DFT results

rev-vdW-DF2 gives monoclinic MnPS3 (manganese phosphorus trisulfide) in C2/m, No. 12 (-0.75% axial strain in the [010] direction) a volume of 19.8 Å³/atom. PET-OMAD-S (machine-learned potential) gives hexagonal ZrTiVN in P-6m2, No. 187 ((0001) biaxial strain, ε = -3%) a volume of 13.4 Å³/atom. PET-OMAD-S (machine-learned potential) gives rhombohedral TiSiC2 in R3m, No. 160 (+0.8% axial strain in the [0001] direction) a volume of 11.7 Å³/atom. PBE predicts that tetragonal TaAs (tantalum arsenide) in I41md, No. 109 has a volume of 17.6 Å³/atom. PBE gives cubic Mo3Ni in Pm-3m, No. 221 a volume of 14.6 Å³/atom. r2SCAN predicts that trigonal SnSi2CGe2 in P3m1, No. 156 has a volume of 19.6 Å³/atom. PBE predicts that orthorhombic GeSi3 in Fmm2, No. 42 has a volume of 22.5 Å³/atom. SevenNet-l3i5 (machine-learned potential) predicts that Sn2Pb3Si3 in P3m1 has a volume of 32.9 Å³/atom. MACE-MPA-0 (machine-learned potential) gives LiCuCl2 in R-3m a volume of 17.3 Å³/atom. r2SCAN gives tetragonal Ca2CuO2Cl2 (calcium copper oxychloride) in I4/mmm, No. 139 a volume of 16.1 Å³/atom. When Ca2CuO2Cl2 (I4/mmm) is measured, the volume is 15.99 Å³/atom (diffraction). SevenNet-l3i5 (machine-learned potential) predicts that TiNb2TaO8 in Pm (-1.6% biaxial strain in the (010) plane) has a volume of 11.7 Å³/atom. PET-OMat-S (machine-learned potential) predicts that tetragonal RuNiAl2 in P4/mmm, No. 123 has a volume of 12.9 Å³/atom. PBEsol predicts that LiGaAsCl in I212121 (+2% biaxial strain in the (010) plane) has a volume of 22.7 Å³/atom. PBE predicts that rhombohedral NaSn2As2 in R-3m, No. 166 has a volume of 27.1 Å³/atom. As measured, it has a volume of 25.55 Å³/atom (diffraction). PET-OMat-S+D3(BJ) (machine-learned potential) gives rhombohedral MoSeTe in R3m, No. 160 a volume of 21.7 Å³/atom. PBEsol gives cubic Ba2HfTiO6 in Fm-3m, No. 225 (remark: doubtful: the cells may differ in a second way, such as a distortion that only some of them made, so their differences needn't come from the stated change) a volume of 13.5 Å³/atom. PBEsol gives Hg3STe2 in P3m1 (-0.75% uniaxial strain along [0001]) a volume of 31.4 Å³/atom. PBEsol gives tetragonal TiGa in P4/nmm, No. 129 a volume of 15.9 Å³/atom. PET-OMat-S (machine-learned potential) gives tetragonal AgIn in P4/mmm, No. 123 (initial structure: P4/mmm) a volume of 21.0 Å³/atom. PBEsol predicts that Cu2HgCl4 in I-42m has a volume of 23.3 Å³/atom. MACE-MPA-0 (machine-learned potential) gives monoclinic Ta7WC6Si2 in Cm, No. 8 (+1.6% axial strain in the [001] direction) a volume of 12.7 Å³/atom. PBEsol gives monoclinic Ti3NiSi4 in Pm, No. 6 (P = 5 GPa) a volume of 13.3 Å³/atom. PBE+D3(BJ) gives VSnSe4 in P3m1 a volume of 22.6 Å³/atom. PET-OMat-S (machine-learned potential) predicts that cubic Ni2InSn in Fm-3m, No. 225 has a volume of 15.8 Å³/atom.